Computed values

formula  symmetry  theory  remark  result  lab value
zincblende ZnSe  F4̄3m, no. 216  optB86b-vdW  without LO-TO splitting  top optical phonon 202 cm-1  highest zone-centre phonon 205 cm⁻¹ (zinc blende, powder, 300 K, Raman scattering)
Cs2SO4  Pnma  r2SCAN+D4  -  highest phonon at Γ with LO-TO splitting 1154 cm⁻¹  -